C10H12O4 (P-1, #2); r2SCAN+rVV10; first-order pressure coefficient of the electronic gap -157 meV/GPa; computed ∂E_g/∂(ln V) 1.96 eV; computed change in the smallest direct energy gap per unit volumetric strain 1.96 eV; K 12.5 GPa
YInV2O8 (I-4m2, #119); r2SCAN; first-order pressure coefficient of the electronic gap 32.5 meV/GPa; computed ∂E_g/∂(ln V) -4.87 eV; computed change in the smallest direct energy gap per unit volumetric strain -4.87 eV; K 150 GPa
2H-cuprous ferrite (P6_3/mmc, #194); r2SCAN+U; first-order pressure coefficient of the electronic gap -2.7 meV/GPa; computed ∂E_g/∂(ln V) 0.40 eV; computed change in the smallest direct energy gap per unit volumetric strain 0.38 eV; d ln μ/d ln V of the magnetic moment μ 0.06; K 149 GPa [lab value: CuFeO2 (delafossite): bulk modulus = 156 GPa (powder, 3rd-order Birch-Murnaghan fit to 10 GPa, high-pressure XRD)]
double perovskite strontium magnesium tungstate (I4/m, #87); r2SCAN; first-order pressure coefficient of the electronic gap 10.9 meV/GPa; computed ∂E_g/∂(ln V) -1.57 eV; computed change in the smallest direct energy gap per unit volumetric strain -1.57 eV; K 144 GPa
C24H30N4O6P2 (P-1, #2); r2SCAN+rVV10; first-order pressure coefficient of the electronic gap -137 meV/GPa; computed ∂E_g/∂(ln V) 2.05 eV; computed change in the smallest direct energy gap per unit volumetric strain 2.05 eV; K 14.9 GPa
K4CdP2 (R-3m, #166); r2SCAN+rVV10; first-order pressure coefficient of the electronic gap 106 meV/GPa; computed ∂E_g/∂(ln V) -1.98 eV; computed change in the smallest direct energy gap per unit volumetric strain -2.28 eV; K 18.6 GPa
CdIn4I6 (P4/mnc, #128); r2SCAN+rVV10; first-order pressure coefficient of the electronic gap -143 meV/GPa; computed ∂E_g/∂(ln V) 2.65 eV; computed change in the smallest direct energy gap per unit volumetric strain 1.48 eV; K 18.5 GPa
orthorhombic lanthanum scandate; r2SCAN; first-order pressure coefficient of the electronic gap 10.7 meV/GPa; computed ∂E_g/∂(ln V) -1.79 eV; computed change in the smallest direct energy gap per unit volumetric strain -1.79 eV; K 167 GPa
GeTa2O6 (Cc, #9); r2SCAN; first-order pressure coefficient of the electronic gap -3.0 meV/GPa; computed ∂E_g/∂(ln V) 0.36 eV; computed change in the smallest direct energy gap per unit volumetric strain 0.36 eV; K 122 GPa
NaBaP3O9 (P212121); r2SCAN; first-order pressure coefficient of the electronic gap 104 meV/GPa; computed ∂E_g/∂(ln V) -3.97 eV; computed change in the smallest direct energy gap per unit volumetric strain -4.09 eV; K 38.1 GPa
Na3OsO4(OH)2 (P2_1/m, #11); r2SCAN; first-order pressure coefficient of the electronic gap -12.0 meV/GPa; computed ∂E_g/∂(ln V) 0.49 eV; computed change in the smallest direct energy gap per unit volumetric strain 0.48 eV; d ln μ/d ln V of the magnetic moment μ 0.12; K 40.4 GPa
Mg4N2S (Cmcm, #63); r2SCAN; first-order pressure coefficient of the electronic gap 44.4 meV/GPa; computed ∂E_g/∂(ln V) -4.58 eV; computed change in the smallest direct energy gap per unit volumetric strain -4.63 eV; K 103 GPa
YScCr2O8 (F222, #22); r2SCAN+U; first-order pressure coefficient of the electronic gap -0.9 meV/GPa; computed ∂E_g/∂(ln V) 0.13 eV; computed change in the smallest direct energy gap per unit volumetric strain 0.33 eV; d ln μ/d ln V of the magnetic moment μ 0.40; K 143 GPa
MgCd2ZnO4 (Imma); r2SCAN; first-order pressure coefficient of the electronic gap 18.0 meV/GPa; computed ∂E_g/∂(ln V) -2.89 eV; computed change in the smallest direct energy gap per unit volumetric strain -2.89 eV; K 161 GPa
6H-zinc sulphide (P6_3mc, #186); r2SCAN; first-order pressure coefficient of the electronic gap 58.8 meV/GPa; computed ∂E_g/∂(ln V) -4.62 eV; computed change in the smallest direct energy gap per unit volumetric strain -4.62 eV; K 78.5 GPa [lab value: ZnS (phase not stated): pressure slope of the gap = 64 meV/GPa; ZnS (zincblende, F-43m): bulk modulus = 77 GPa (low-temperature limit)]
FeTaTe2 (Cm, #8); r2SCAN+rVV10; first-order pressure coefficient of the electronic gap -5.1 meV/GPa; computed ∂E_g/∂(ln V) 0.16 eV; d ln μ/d ln V of the magnetic moment μ 0.83; K 32.3 GPa
AgV2(PO4)3 (R-3c, #167); r2SCAN+U; first-order pressure coefficient of the electronic gap -3.1 meV/GPa; computed ∂E_g/∂(ln V) 0.46 eV; computed change in the smallest direct energy gap per unit volumetric strain 0.48 eV; d ln μ/d ln V of the magnetic moment μ 0.37; K 145 GPa
La2SiO4Te (Pbcm, #57); r2SCAN; first-order pressure coefficient of the electronic gap 18.8 meV/GPa; computed ∂E_g/∂(ln V) -2.02 eV; computed change in the smallest direct energy gap per unit volumetric strain -2.47 eV; K 108 GPa
Sr2Fe3O3Se2 (Pbam, #55); r2SCAN; first-order pressure coefficient of the electronic gap -26.2 meV/GPa; computed ∂E_g/∂(ln V) 2.05 eV; computed change in the smallest direct energy gap per unit volumetric strain 1.98 eV; d ln μ/d ln V of the magnetic moment μ 0.10; K 78.3 GPa
SrNb2O6 (P63/mcm); r2SCAN; first-order pressure coefficient of the electronic gap -3.8 meV/GPa; computed ∂E_g/∂(ln V) 0.35 eV; computed change in the smallest direct energy gap per unit volumetric strain -0.41 eV; K 92.2 GPa
(NH4)2MoO4 (C2/m, #12); r2SCAN+rVV10; first-order pressure coefficient of the electronic gap 22.5 meV/GPa; computed ∂E_g/∂(ln V) -0.71 eV; computed change in the smallest direct energy gap per unit volumetric strain -0.66 eV; K 31.6 GPa
CoMn2TiO6 (R3, #146); r2SCAN+U; first-order pressure coefficient of the electronic gap -7.4 meV/GPa; computed ∂E_g/∂(ln V) 1.38 eV; computed change in the smallest direct energy gap per unit volumetric strain 1.83 eV; d ln μ/d ln V of the magnetic moment μ 0.22; K 185 GPa
RbInS2 (I4/mcm, #140); r2SCAN+rVV10; first-order pressure coefficient of the electronic gap 36.8 meV/GPa; computed ∂E_g/∂(ln V) -1.03 eV; computed change in the smallest direct energy gap per unit volumetric strain -1.03 eV; K 27.9 GPa
C16H24N6O8 (P-1, #2); r2SCAN+rVV10; first-order pressure coefficient of the electronic gap -106 meV/GPa; computed ∂E_g/∂(ln V) 2.03 eV; computed change in the smallest direct energy gap per unit volumetric strain 2.02 eV; K 19.1 GPa
rhombohedral antimony triiodide (R-3, #148); r2SCAN+rVV10; first-order pressure coefficient of the electronic gap -111 meV/GPa; computed ∂E_g/∂(ln V) 1.43 eV; computed change in the smallest direct energy gap per unit volumetric strain 0.82 eV; K 12.9 GPa
Cu2ScAlO4 (P-3m1); r2SCAN; first-order pressure coefficient of the electronic gap 16.1 meV/GPa; computed ∂E_g/∂(ln V) -2.49 eV; computed change in the smallest direct energy gap per unit volumetric strain 2.17 eV; K 154 GPa
silver aluminium sulfide (Pna2_1, #33); r2SCAN; first-order pressure coefficient of the electronic gap 43.6 meV/GPa; computed ∂E_g/∂(ln V) -3.00 eV; computed change in the smallest direct energy gap per unit volumetric strain -3.00 eV; K 68.8 GPa
Sb2Te2Se (R3m); r2SCAN+rVV10; first-order pressure coefficient of the electronic gap -148 meV/GPa; computed ∂E_g/∂(ln V) 4.57 eV; computed change in the smallest direct energy gap per unit volumetric strain 2.62 eV; K 30.8 GPa [lab value: Sb2Te2Se (R-3m): bulk modulus = 44 GPa (powder, high-pressure X-ray diffraction)]
K2Ru(NO)(NO2)2Cl3 (P2_1/m, #11); r2SCAN; first-order pressure coefficient of the electronic gap -32.8 meV/GPa; computed ∂E_g/∂(ln V) 0.47 eV; computed change in the smallest direct energy gap per unit volumetric strain 0.40 eV; K 14.4 GPa
C4H10ClNO3 (P21); r2SCAN+rVV10; first-order pressure coefficient of the electronic gap 37.8 meV/GPa; computed ∂E_g/∂(ln V) -0.56 eV; computed change in the smallest direct energy gap per unit volumetric strain -0.72 eV; K 14.8 GPa
Mg3N2 (R-3c); r2SCAN; first-order pressure coefficient of the electronic gap 44.0 meV/GPa; computed ∂E_g/∂(ln V) -5.33 eV; computed change in the smallest direct energy gap per unit volumetric strain -5.33 eV; K 121 GPa
Mn2P3O10 (P2_1/m, #11); r2SCAN+U; first-order pressure coefficient of the electronic gap 3.0 meV/GPa; computed ∂E_g/∂(ln V) -0.28 eV; computed change in the smallest direct energy gap per unit volumetric strain -0.32 eV; d ln μ/d ln V of the magnetic moment μ 0.12; K 91.1 GPa